Simulation summary

Q: What does r²SCAN+rVV10 give for Li2SiS3 in Cmc21?
A: The average volume per atom is 19.3 A^3/atom.

Q: What does r²SCAN+rVV10 give for β-germanium nitride?
A: The heat of formation is -0.23 eV per atom.
Measurements on Ge3N4 (phase not stated) find a formation enthalpy of -15.7 kcal/mol (298 K).

Q: What does r2SCAN meta-GGA give for ZrAl2C2 in P63/mmc?
A: The magnetic moment is 0.00 μB per atom.

Q: What does r2SCAN meta-GGA give for PtAu5Cd in Cm?
A: The magnetic moment is 0.00 μB per atom.

Task: estimate the VASP (PBE) result for Pd on Pd(100) at −2% strain, at 450 K and 0.1 ML/s.
Answer: energy barrier for adatom migration on a terrace 0.698 eV, log10 island density (cm^-2) 12.28, uncovered fraction of the seed surface after depositing 1 ML 29.4 % and atoms exchanged into the seed 0.0 %

Q: What does r2SCAN meta-GGA give for Y2UO6 in P-3m1?
A: The average volume per atom is 12.8 A^3/atom.

Task: estimate the r2SCAN meta-GGA result for BaNiN in Pnma.
Answer: calculated E_gap 0.00 eV

Q: What does r2SCAN meta-GGA give for K3Cu8S6 in C2/m?
A: The mass density is 4.36 g/cm³, the E_hull (compound itself excluded from the hull) is 16 meV per atom, the cohesive energy Ec is 3.64 eV per atom and the DOS at the Fermi level is 0.34 per eV per atom.
Measurements on K3Cu8S6 (C2/m) find a density of 4.24 g/cm³ (monoclinic, X-ray density).

Q: What does r²SCAN+rVV10 give for hafnium ditelluride in P63mc?
A: The average volume per atom is 31.4 A^3/atom.

Q: What does r2SCAN meta-GGA give for Sr3Ca5Hf4O16 in C2?
A: The average volume per atom is 15.4 A^3/atom.

Task: estimate the r2SCAN meta-GGA result for CsCl-type NiGa.
Answer: average volume per atom 11.9 A^3/atom
Experimentally, NiGa (Pm-3m) has a volume of 12.02 Å³/atom (diffraction).

Q: What does r2SCAN meta-GGA give for Cu2ZnO4 in I41/amd?
A: The mass density is 5.57 g/cm³, the E_hull (compound itself excluded from the hull) is 36 meV per atom and the cohesive energy Ec is 3.84 eV per atom.